Calculated properties

When VSr₃N₃ (Cmcm) is calculated with vdW-DF2, the theoretical direct gap Eg,dir is 1.268 eV.
When TaScN₂O (P4mm) (at 10 gigapascals) is calculated with HSE12s+SOC, the theoretical direct gap Eg,dir is 2.299 eV, the hole conductivity effective mass (directional harmonic mean) is 0.505 m_0, the elastic modulus C11 is 328.6 GPa, the elastic modulus C12 is 116.2 GPa, the elastic modulus C13 is 135.0 GPa and the elastic modulus C33 is 132.6 GPa.
When MgAg2ZrSe4 (I-4) (on the lattice of MgAg2TiSe4) is calculated with r2SCAN+D3(BJ), the theoretical direct gap Eg,dir is 2.361 eV.
We ran r²SCAN on Ir₂TiWO₈ (Cmm2) and found that its theoretical direct gap Eg,dir is 0.880 eV.
We ran DD-PBE0 on SnTeS₄ (P2/m) (+3% shear deformation between [100] and [010]) and found that its theoretical direct gap Eg,dir is 1.612 eV.
We ran HSE on NbTa₃O₁₀ (P1) (+1.5% uniaxial deformation along [100]) and found that its theoretical direct gap Eg,dir is 4.613 eV.
When Pb₇SnSe₄Te₄ (Pm) is calculated with r2SCAN+rVV10, the theoretical direct gap Eg,dir is 0.552 eV.
We ran r2SCANh on Al₈P₄As₃Sb (P3m1) and found that its theoretical direct gap Eg,dir is 1.399 eV.
When Rb2AgBiF6 (Fm-3m) (on the lattice of Rb2AgYF6) is calculated with SCAN+rVV10, the theoretical direct gap Eg,dir is 3.368 eV.
We ran GLLB-SC on hafnium trisulfide (P2₁/m) (+1% uniaxial deformation along [010]) and found that its theoretical direct gap Eg,dir is 2.155 eV. In experiments on HfS3 (monoclinic ZrSe3-type, P21/m), the smallest direct gap is 2.3 eV (nanostructure, UV-vis-NIR absorption).
We ran PBE0 on In₅P₄Sb (I4̄m2) (under uniaxial strain of +1.5% in the [001] direction, other dimensions fixed) and found that its theoretical direct gap Eg,dir is 1.171 eV.
We ran HSE on KCsTeSe (P3m1) (+1.2% uniaxial deformation along [112̄0]) and found that its theoretical direct gap Eg,dir is 1.806 eV, its hole conductivity effective mass (directional harmonic mean) is 1.816 m_0, its strain-induced change in total energy is -0.536 meV per atom and its stress along the uniaxial loading direction (positive for tension) is 0.193 GPa.
We ran LDA on Pt₂TiS₃Se₃ (P3m1) (remark: doubtful: the gap is so narrow that the bands may be crossed or inverted) and found that its theoretical direct gap Eg,dir is 0.206 eV.
We ran HSE on Zr4Ru8SnGe3 (Pm-3m) and found that its theoretical direct gap Eg,dir is 0.620 eV.
When AuAgRb₂Cs₂P₂ (C2) (+1.2% shear deformation between [010] and [100]) is calculated with HSE, the theoretical direct gap Eg,dir is 1.626 eV, the hole conductivity effective mass (directional harmonic mean) is 1.603 m_0, the strain-induced change in total energy is 0.046 meV per atom and the τ is 0.036 GPa.
When TiGeO₄ (Cm) is calculated with GW (G0W0 from PBEsol), the theoretical direct gap Eg,dir is 5.103 eV.
We ran WC on monoclinic BiBa₂SbO₆ and found that its theoretical direct gap Eg,dir is 2.683 eV.
When stannite CdCu₂SiTe₄ (-1.2% isotropic strain within the (110) plane) is calculated with HSE, the theoretical direct gap Eg,dir is 1.288 eV, the hole conductivity effective mass (directional harmonic mean) is 0.230 m_0, the strain-induced change in total energy is 2.517 meV per atom and the ⟨σ∥⟩ (tension positive) is -1.154 GPa.
When calcium metavanadate (C2/m) (-1.5% uniaxial deformation along [010]) is calculated with DD-r2SCANH, the theoretical direct gap Eg,dir is 5.538 eV.
When carbon diselenide (Cmce) (at 6 gigapascals) is calculated with LDA, the theoretical direct gap Eg,dir is 1.062 eV.
When TlZn2I5 (C2) is calculated with AM05, the theoretical direct gap Eg,dir is 3.312 eV.
When C₆H₄ClNO (P2₁) is calculated with DD-PBE0, the theoretical direct gap Eg,dir is 2.733 eV.
When AlIn₄PAs₄ (Cm) is calculated with GGA-PBEsol (remark: doubtful: the gap is so narrow that the bands may be crossed or inverted), the theoretical direct gap Eg,dir is 0.139 eV.
We ran HISS+SOC on GaAsS₄ (I4̄) (in the InAsS₄ lattice) and found that its theoretical direct gap Eg,dir is 4.031 eV, its Hill-averaged shear modulus GH is 13.95 GPa, its VRH-averaged elastic modulus E is 31.98 GPa, its elastic modulus C11 is 31.26 GPa, its elastic modulus C12 is -4.09 GPa and its elastic modulus C13 is 13.92 GPa.
We ran HSE on magnesium hexafluorogermanate (P3̄1c) and found that its theoretical direct gap Eg,dir is 8.523 eV and its median optical transition energy is 17.97 eV.
When silicon monotelluride (Cmc2₁) (initial structure: P21) is calculated with M06, the theoretical direct gap Eg,dir is 1.690 eV.
We ran TM on Ca₃AsClBr₂ (P4/mmm) and found that its theoretical direct gap Eg,dir is 1.722 eV.
We ran r2SCANh on SnPb₃Cd₂S₆ (P3m1) and found that its theoretical direct gap Eg,dir is 1.118 eV.
When SnCl₂F (I4/mmm) (in the PbCl₂F lattice) is calculated with GW (G0W0 from HSE06), the theoretical direct gap Eg,dir is 4.814 eV.
When CsPbI3 (Cmcm) (-0.8% biaxial strain in the (001) plane) is calculated with B3LYP, the theoretical direct gap Eg,dir is 3.584 eV and the median optical transition energy is 5.994 eV.
We ran RS-DDH on AgCsF₆ (R3̄) and found that its theoretical direct gap Eg,dir is 6.144 eV.
We ran HSE on Cd2Zn2Se3Te (C2) (-0.5% biaxial strain in the (001) plane) and found that its theoretical direct gap Eg,dir is 1.743 eV, its strain-induced change in total energy is 0.426 meV per atom and its ⟨σ∥⟩ (tension positive) is -0.374 GPa.